Simulation summary

[DFT (PBEsol)] ordered Ge₀.₅Si₂.₅N₄ (space group No. 166): lattice constant a = 5.528 Å, lattice constant c = 13.61 Å, density = 4.498 g/cm³, mean distance to the nearest neighbour = 1.817 Å
[RPBE+D3] ordered AlP₀.₇₅As₀.₂₅ (space group No. 6) (remark: doubtful: it includes the strain energy of another functional's geometry): formation energy = -0.60 eV/atom
[MACE-MPA-0 (machine-learned potential)] Zr₂Ag (space group No. 139): volume = 21.5 Å³/atom; vs lab value: volume 21.08 Å³/atom (diffraction)
[PET-OMat-S (machine-learned potential)] GeAs2S2Te2 (space group R3m) (remark: doubtful: it includes the strain energy of another functional's geometry): formation energy = 0.11 eV/atom